HSE06@PBE predicts that a 2D sheet of AsBi2SbSeTe5 (space group Pm, No. 6) (1L) has an IP of 5.19 eV. r²SCAN gives a film, in (11-20) orientation, of CSi3 (around 8 Å in thickness) a density of electronic states g(E) within roughly 0.2 eV on either side of the Fermi level of 0.262 states/eV per atom. HSE06@PBE predicts that a sheet of BiSbTe3 (space group R3m) (3 layers) has a calculated electronic band gap of 0.56 eV. PBE+D3(BJ) gives a 2D sheet of 1T-tantalum(IV) sulfide (space group P-3m1, No. 164) (thickness of 4 layers) a cleavage energy Ecl of 0.62 J m-2. GGA-PBE predicts that hcp Ir (space group P63/mmc) has a mean atomic volume of 14.5 Å³/atom. When Ir (Fm-3m) is measured, the volume is 14.15 Å³/atom (diffraction). PBEsol+U gives a (010)-oriented surface of IrO4Ti (space group Cmmm, No. 65) (12.9 Å thick layer) a WF of 5.81 eV. r²SCAN+rVV10 predicts that a neutral Mn-on-Mo antisite defect in manganese(II) molybdate (space group P2/c, No. 13) (pure-element reservoirs, 24-atom supercell) (remark: not the ground state; doubtful: it includes the strain energy of another functional's geometry) has an E_form of -0.29 eV. r²SCAN gives substitutional Cl on the S site (next to 3 Mo) in MoS2Se2W (space group P3m1, No. 156) (doped at 1 in 8, biaxially strained by -1.5% in the (0001) plane) (remark: doubtful) a net magnetic moment of the simulation cell (spin only) of 0.126 μB and a largest atomic spin magnetic moment of 0.036 μB. PET-OMat-S (machine-learned potential) gives a neutral Se vacancy in CdMnSSe (space group R3m, No. 160) (pure-element reservoirs, 32-atom supercell) an E_form of 2.04 eV. HSE06@PBE predicts that a sheet of 4H-SnSe2 (space group P63mc) (2 layers) has a calculated electronic band gap of 1.19 eV. Measurements on bulk SnSe2 (CdI2 type (C6), P-3m1) find a band gap of 1.0 eV (indirect). r²SCAN predicts that Cd2GaIn3S8 (space group C2, No. 5) has an average bond length from In to its 4 closest atoms of 2.493 Å and an average bond length from Ga to its 4 closest atoms of 2.314 Å. r²SCAN gives a sheet of r-BN (space group R3m) (1 layer) a calculated electronic band gap of 5.25 eV. In experiments on BN (R3m), the optical gap is 6.15 eV (film, 1 layer, 4 K, deep-UV reflectance contrast). r²SCAN gives N substituting for O in AgO (space group P42/mmc) (25% N) a unit-cell edge length a of 3.208 Å, a lattice parameter c of 5.526 Å, an average distance from the dopant site to its 4 nearest neighbors of 2.086 Å and a change in average atomic volume of -2.049 %. PBE+D3(BJ) gives a neutral P-on-N antisite defect (site 3 of 3) in AlGa5N5P (space group R3, No. 146) (pure-element reservoirs, 24-atom supercell) (remark: doubtful: it includes the strain energy of another functional's geometry) an E_form of 2.34 eV. r²SCAN gives a sheet of Sn2Ge2P2IBr (remark: doubtful) an IP of 5.52 eV. HSE06@PBE gives orthorhombic tridymite (silicon dioxide) (space group C2221, No. 20) a calculated largest Eg near the Fermi energy of 7.418 eV and a calculated electronic gap between occupied and empty levels of 7.418 eV. Experimentally, SiO2 (phase not stated) has a band gap of 8.8 eV (approximate value). vdW-DF-cx gives a 2D sheet of In2SeTe (space group Cm, No. 8) (thickness of 2 layers) (remark: doubtful) an IP of 5.12 eV. GGA-PBEsol gives a film, in (010) orientation, of CdHgTe3Zn (~9 Å thick ({100} of the parent tetragonal lattice)) an IP of 5.13 eV. PBE+D3(BJ) gives HfSnSe4 (space group P2/m) a unit-cell edge length a of 6.002 Å, a b of 3.761 Å and a lattice parameter c of 6.681 Å. GGA-PBEsol gives ZrO2 (space group P42/nmc) a unit-cell edge length a of 3.576 Å, a lattice parameter c of 5.165 Å, a crystal density of 6.195 g/cc, an average distance from each atom to its closest neighbor of 2.068 Å and a minimum interatomic distance of 2.068 Å. When it is measured, a = 5.11 Å (tetragonal, face-centred fluorite-type cell) and the density is 5.86 g/cm³ (tetragonal). GGA-PBEsol predicts that C6GeSn5 (space group P31m, No. 157) has an enthalpy of formation of 0.70 eV/atom. PET-OMAD-S (machine-learned potential) gives a neutral Zn vacancy in Cu7Zn (space group P2/m) (32-atom cell, Zn-rich) an E_form of 1.22 eV. GGA-PBE gives the (100) surface of BiTaTe4 (space group Pmn21) (5.8 Å film) (remark: doubtful: it includes the strain energy of another functional's geometry) an E_surf of 0.29 J m-2. r²SCAN predicts that a (10-10)-oriented surface of hexagonal rhenium diboride (10.1 Å thick layer) has a density of electronic states g(E) within roughly 0.2 eV on either side of the Fermi level of 0.258 states/eV per atom.